DFT results

We ran r²SCAN+rVV10 on lanthanum magnesium bismuth iodide (La2MgBi2I2) in R-3m and found that its formation energy is -1.16 eV/atom.

When calcium lutetium oxide (CaLu2O4) in Cmcm is calculated with HSE06, the formation energy is -3.43 eV/atom.

We ran r²SCAN on RuPI in P213 and found that its formation energy is -0.11 eV/atom.

When cobalt chromium vanadium oxide (CoCrVO5) in C2/c is calculated with r²SCAN+U, the formation energy is -2.09 eV/atom.

When La2AuP2O in C2/m is calculated with r²SCAN+rVV10, the formation energy is -1.97 eV/atom.

We ran r²SCAN+rVV10 on iron oxide (FeO) in I-4m2 and found that its formation energy is -1.22 eV/atom. As measured, FeO (Fm-3m) has a formation enthalpy of -64.6 kcal/mol (298 K).

We ran r²SCAN on strontium iron oxide (Sr2Fe2O5) in Pmc21 and found that its formation energy is -2.38 eV/atom. When Sr2Fe2O5 (Ima2) is measured, the formation enthalpy is -509.6 kcal/mol, or -2.455 eV/atom (298 K).

When the Gd-Pt-Sn compound GdPt8Sn in P4/m is calculated with PBE, the formation energy is -0.41 eV/atom.

We ran r²SCAN on Co2IrH5 in P1 and found that its formation energy is 0.20 eV/atom.

When yttrium rhodium silicide (Y4Rh4Si7) in Pmma is calculated with r²SCAN, the formation energy is -1.03 eV/atom.

When the Rb-Li-Pr-Bi compound Rb4Li2Pr4Bi5 in P-3m1 is calculated with r²SCAN, the formation energy is -0.81 eV/atom.

We ran r²SCAN+U on FeOCl in Imm2 and found that its formation energy is -1.29 eV/atom. Measurements on FeOCl (Pmmn) find a formation enthalpy of -414.2 kJ/mol (powder, 298 K, calorimetry).

When RbAlGe2O6 in P-31m is calculated with r²SCAN+rVV10, the formation energy is -2.28 eV/atom.

We ran PBE on ZrOF2 in Imma and found that its formation energy is -3.57 eV/atom.

When the Cs-Ni-In compound Cs4Ni3In5 in P-3m1 (non-spin-polarized) is calculated with r²SCAN, the formation energy is -0.18 eV/atom.

When promethium sulfide (Pm2S) in P-3m1 is calculated with r²SCAN+rVV10, the formation energy is -1.52 eV/atom.

When the Sm-Mg-Zn compound SmMgZn2 in Fm-3m is calculated with r²SCAN, the formation energy is -0.38 eV/atom.

When YOF in R-3m (no spin) is calculated with HSE06+D3, the formation energy is -4.10 eV/atom.

We ran r²SCAN on LiW2BO8 in P2 and found that its formation energy is -2.36 eV/atom.

When Li4NiRh3O8 in R-3m is calculated with r²SCAN, the formation energy is -1.46 eV/atom.

We ran r²SCAN+rVV10 on calcium thorium bromide (CaThBr6) in Pmma and found that its formation energy is -2.06 eV/atom.

We ran r²SCAN+U on barium manganese oxide (Ba2MnO3) in P-1 and found that its formation energy is -2.58 eV/atom.

We ran r²SCAN on rubidium sodium osmium oxide (Rb2NaOsO6) in Fmm2 and found that its formation energy is -1.42 eV/atom.

When calcium cobalt germanide (CaCoGe3) in I4mm is calculated with r²SCAN, the formation energy is -0.35 eV/atom.